Calculations on Sn2Ge9Pb [P3m1] with HSEsol+SOC yield a density of states N(E) averaged over approximately E_F ± 0.4 eV of 0.046 states/eV per atom.
Calculations on In3Al3N2As4 [P3m1] with PBEsol (remark: without LO-TO splitting) yield a maximum zone-center phonon frequency (no LO-TO splitting) of 696 cm⁻¹.
With PBEsol+DMFT, we obtain for TiTaAlC [P63mc] a long-time d-shell moment in the paramagnet (maximum over sites) of 0.088 μB, a largest instantaneous d-shell magnetic moment of 1.553 μB and a quasiparticle mass enhancement 1/Z of 1.062.
With PBEsol, we obtain for HfTa2N [P4/nmm] (remark: without LO-TO splitting) a maximum zone-center phonon frequency (no LO-TO splitting) of 578 cm⁻¹.
Measurements on AlZr (Cmcm) find a resistivity of 105 μΩ cm (293 K). With PBEsol, we obtain for AlZr [P-3m1] (remark: doubtful) an electron-phonon resistivity at 300 K of 54 uOhm cm.
With r2SCAN, we obtain for TiIrMgAl [F-43m] a theoretical minimum direct band gap of 1.476 eV.
With optB88-vdW, we obtain for NiIr2 [P-3m1] (using the RuIr2 cell parameters) a magnetization M of 0.1 μB per atom.
With PET-OMAD-S (machine-learned potential), we obtain for FeB-type TiSi a lowest zone-center optical phonon frequency (negative if imaginary) of 170.8 cm⁻¹.
Calculations on K2CdTiO4 [I-4] with MACE-MPA-0 (machine-learned potential) (remark: doubtful: it relaxed to a cell whose proportions differ from the given one's by over 8%) yield a bulk elastic modulus of 40 GPa.
With PBEsol, we obtain for LaInAlGe2 [P3m1] a density of 5.968 g/cm³, a mean nearest-neighbor separation of 2.745 Å, a length of lattice vector a of 4.453 Å, a lattice parameter c of 6.902 Å and an average nearest-neighbor distance at the 6-coordinate La site of 3.124 Å.
With r2SCAN, we obtain for Y3ZrSn2 [P-4m2] a density of states N(E) averaged over approximately E_F ± 0.2 eV of 0.772 states/eV per atom.
With r2SCAN, we obtain for Hg6ZnS2Se5 [R3m] a theoretical VBM–CBM gap of 0.0 eV.
In the lab, BN (F-43m) shows a volume of 5.91 Å³/atom (diffraction). With PET-OMAD-S (machine-learned potential), we obtain for c-BN a volume of 6 Å^3/atom.
With mBEEF, we obtain for CMo2 [P-3m1] a volume of 12 Å^3/atom.
Calculations on Rh2PtCuAl4 [C222] with vdW-DF3-opt1 yield a heat of formation of -0.9 eV per atom.
Calculations on Ag5Pd [R32] with LDA yield a volume of 16 Å^3/atom.
Calculations on ZrTiSe2Te2 [P3m1] (+1% uniaxial deformation along [11-20], cell otherwise fixed) with OFR2 yield a density of states N(E) averaged over approximately E_F ± 0.2 eV of 0.306 states/eV per atom.
Calculations on Rh3AgGa2 [P2/m] with r2SCAN (remark: without LO-TO splitting) yield a maximum zone-center phonon frequency (no LO-TO splitting) of 268 cm⁻¹.
With r²SCAN+SOC, we obtain for AgScSe2 [I-42d] a volume of 28 Å^3/atom.
With PBEsol, we obtain for YGaAl2N4 [Pmm2] (+3.6% [010] uniaxial strain) a static dielectric constant ε_0 of 12.
With HSE06, we obtain for NaLi3Be2TeS3 [Cm] a highest Γ-point phonon frequency of the simulation cell of 611.9 cm⁻¹.
With B1WC, we obtain for Li3PSe4 [P-43m] (using the Li3PS4 cell parameters) a theoretical minimum direct band gap of 3.087 eV.
Calculations on Ba4ZnCuO6 [C2/m] with HSE06 yield a volume of 17 Å^3/atom.
With PET-OMAD-S (machine-learned potential), we obtain for Rb3TeF [Pm-3m] (under biaxial strain of +2% in the (001) plane) (remark: without LO-TO splitting) a maximum zone-center phonon frequency (no LO-TO splitting) of 194 cm⁻¹.